Simulation summary

LuN2V (space group P6_3/mmc) | PET-OMAD-S (machine-learned potential) (remark: without LO-TO splitting) | highest Γ-point phonon frequency 717 cm^-1
In2LaO4 (space group Cmcm) | r²SCAN | density ρ 7.156 g cm⁻³ | average nearest-neighbor distance 2.263 Å | unit-cell edge length a 3.403 Å | cell parameter along the b axis 10.85 Å | c 10.88 Å | average distance from the In site to its 6 nearest neighbors 2.303 Å
NbCo2Cu3Al2 (space group P3m1) | SevenNet-0 (machine-learned potential) (remark: without LO-TO splitting) | highest Γ-point phonon frequency 365 cm^-1
TaV2MoO6 (space group R3), -0.8% biaxial strain in the (0001) plane | LDA (remark: doubtful: the cells may differ in a second way, such as a distortion that only some of them made, so their differences needn't come from the stated change) | net magnetic moment μ 0.3 μB/atom
H2La2STe (space group P-3m1), +1% axial strain in the [1-100] direction | HSE06 | m_e* 0.31 m₀
Ag2Se2Tl (space group I4/mmm) | r²SCAN | ΔH_f -0.2 eV atom⁻¹
CuFSSr (space group P4/nmm) | HSE06 | atomic volume 17 Å³/atom [measured: volume = 16.94 Å³/atom (diffraction)]
Bi2P2Ti3Zr (space group P-6m2), P = 2.5 GPa | r²SCAN | atomic volume 19 Å³/atom
Ga3Pt4Sr2Ti (space group P-4m2) | SevenNet-l3i5 (machine-learned potential) | atomic volume 20 Å³/atom
Cl6In2Ti (space group P-3m1) | r2SCAN+rVV10 | ΔH_f -1.5 eV atom⁻¹
IrO6Sr2Ti (space group C2/m) | r²SCAN | ΔH_f -2.7 eV atom⁻¹
Al5SiTe4 (space group I4/m) | GGA-PBEsol | calculated electronic band gap 0.0 eV
FeGe4La2Pd (space group Amm2), spin-unpolarized | SOGGA (remark: doubtful: it includes the strain energy of another functional's geometry) | energy difference E − E(FM start) -128.7 meV per Fe atom
Pb7S6Se2Sn (space group C2/m), -0.5% isotropic strain within the (100) plane | HSE06 | calculated direct band gap 0.647 eV | elastic strain energy 0.387 meV/atom | average in-plane stress (σ_xx + σ_yy)/2 (tensile > 0) -0.423 GPa
BaCa3Sr2 (space group P4/mmm), +1% isotropic strain within the (100) plane | HSE06 | N(E) within ~0.2 eV of E_F 1.200 states/eV per atom | elastic strain energy 0.219 meV/atom | average in-plane stress (σ_xx + σ_yy)/2 (tensile > 0) 0.021 GPa
Ba2HfO4 (space group I4/mmm), +0.5% isotropic strain within the (110) plane | MACE-MPA-0 (machine-learned potential) | atomic volume 17 Å³/atom
CoLa3Mg3Pd2 (space group P-62m) | PET-OMat-S (machine-learned potential) | min. optical phonon freq. at Γ (imag. as negative) 73.11 cm^-1
Ge3Ni5Pd (space group Amm2) | r²SCAN (remark: doubtful: it relaxed to a cell whose proportions differ from the given one's by over 8%) | atomic volume 12 Å³/atom
AgInSTe (space group I2_12_12_1), +1% axial strain in the [100] direction | r²SCAN | elastic strain energy 0.186 meV/atom | longitudinal stress in uniaxial tension (+) or compression (−) 0.222 GPa
Al3Cu8 (space group C2/m) | SevenNet-0 (machine-learned potential) | ΔH_f -0.2 eV atom⁻¹
BaCuOS (space group Pmmm), +1.5% axial strain in the [001] direction | HSE06 | atomic volume 20 Å³/atom
MnRh2Ti (space group P4/mmm), cell parameters taken from TiMnCo2 | GGA-PBEsol | average nearest-neighbor distance 2.491 Å | average distance from the Rh site to its 14 nearest neighbors 2.656 Å
AgZn5 (space group Cmmm) | GGA-PBEsol | N(E) within ~0.2 eV of E_F 0.287 states/eV per atom
PdPt5Ge3 (space group Amm2) | LDA | atomic volume 15 Å³/atom
Sr6TaO8 (space group Fm-3m), -2% biaxial strain in the (001) plane | revTPSS | N(E) within ~0.4 eV of E_F 0.308 states/eV per atom
Fe2O5SrY (space group P4/mmm) | GGA-PBEsol | net magnetic moment μ 0.7 μB/atom
Ba2HfOS3 (space group Immm) | HSEsol | calculated direct band gap 2.518 eV
chalcopyrite ZnGeAs2 (space group I-42d) | GW (G0W0@HSE06) | calculated direct band gap 1.310 eV [measured: band gap = 1.15 eV]
Fe5Ru4Si3 (space group Imm2) | HSE06 | N(E) within ~0.4 eV of E_F 0.178 states/eV per atom | spin polarisation of the electronic states near the Fermi level 14.21 % | maximum local spin moment 3.375 Bohr magnetons
AuS2Br (space group C2221) | PET-OMat-S+D3(BJ) (machine-learned potential) | min. optical phonon freq. at Γ (imag. as negative) 44.01 cm^-1
Ti5MoRu4 (space group P4/mmm) | GGA-PBEsol | single-crystal elastic constant C33 398.2 GPa | single-crystal elastic constant C44 80.49 GPa | Poisson's ratio (Hill) 0.309 | aggregate compressional wave velocity V_P 6.421 km/s | shear sound speed (polycrystalline) 3.374 km/s | elastic Debye temperature θ_D 462.1 K
ZrAgGa (space group P63/mmc), on the lattice of ZrCuGa | revTPSS | N(E) within ~0.2 eV of E_F 0.731 states/eV per atom